Calculated properties

Formula; Symmetry; System; Method; Remark; Result; experiment
zincblende ZnS; F-43m, cubic; biaxially strained by +2.4% in the (001) plane, cell otherwise fixed; HSE06@PBE; -; theoretical lowest direct bandgap 3.121 eV; unstrained ZnS (zincblende, F-43m): band gap = 3.8 eV (direct)
AlB2-type YB₂; P6/mmm, hexagonal; -; DFT-PBEsol; without LO-TO splitting; highest-frequency Γ mode without LO–TO splitting 626 cm^-1; -
rocksalt LiCl; Fm-3m, cubic; +1.2% biaxial strain parallel to (001); DFT-PBE; -; "ΔE vs. the undeformed cell 0.491 meV atom⁻¹; average of the two in-plane principal stresses (tension taken as positive) 0.646 GPa"; -
zincblende CdS; F-43m, cubic; -; DFT-PBEsol; doubtful; linear CTE α_avg (300 K) 3.775 ppm/°C; CdS (wurtzite, P63mc): linear thermal expansion coefficient = 4 10⁻⁶/K
tetragonal Ti₂RuAl; P4/mmm, tetragonal; -; DFT-PBEsol; -; "unit-cell parameter a 3.113 Å; unit-cell edge length c 6.147 Å; crystal density 6.239 g/cm³; mean nearest-neighbour (NN) spacing 2.660 Å"; -
hcp Ag; -; -; PBE+rVV10L; -; softest optical mode frequency at q = 0 (negative if unstable) 65.23 cm^-1; -
cubic LiCu₂Al; Fm-3m, cubic; -; DFT-PBEsol; -; E_f -0.21 eV/atom; -
tetragonal ordered Mg₀.₅Hg₀.₅S; P-4m2, tetragonal; -2% biaxial strain parallel to (001); DFT-PBEsol; -; electron effective mass m* 0.14 m_0; -
rutile GeO2; P42/mnm; -; DFT-r2SCAN; -; hole effective mass (harmonic mean over directions) 1.279 m_0; -
wurtzite ZnTe; P6₃mc, hexagonal; uniaxial strain ε = +0.8% along [0001]; DFT-PBEsol; -; "softest optical mode frequency at q = 0 (negative if unstable) 40.42 cm^-1; lattice thermal conductivity (κ_xx + κ_yy + κ_zz)/3 at room temperature 17.97 W m⁻¹ K⁻¹; phonon thermal conductivity perpendicular to the c-axis at room temperature 18.05 W m⁻¹ K⁻¹; c-axis lattice thermal conductivity at room temperature 17.80 W m⁻¹ K⁻¹; κ_l,avg (300 K, no isotope scattering) 18.64 W m⁻¹ K⁻¹"; "unstrained ZnTe (F-43m): thermal conductivity = 18 W/(m K) (300 K); unstrained ZnTe (cubic, F-43m): thermal conductivity = 0.18 W/(cm K) (300 K)"
rocksalt PbTe; Fm-3m, cubic; +1.5% biaxial strain parallel to (001); GW (G0W0 from PBE); -; theoretical band gap 1.10 eV; unstrained PbTe (rock-salt, Fm-3m): band gap = 0.3 eV
rock-salt TaC; Fm-3m; +0.8% biaxial strain in the (001) plane; DFT-r2SCAN; -; "ab-plane ρ × λ 7.068 10⁻¹⁶ Ω m²; ρλ figure of merit for c-axis transport 7.056 10⁻¹⁶ Ω m²; ΔE vs. the undeformed cell 3.357 meV atom⁻¹; average of the two in-plane principal stresses (tension taken as positive) 6.055 GPa"; -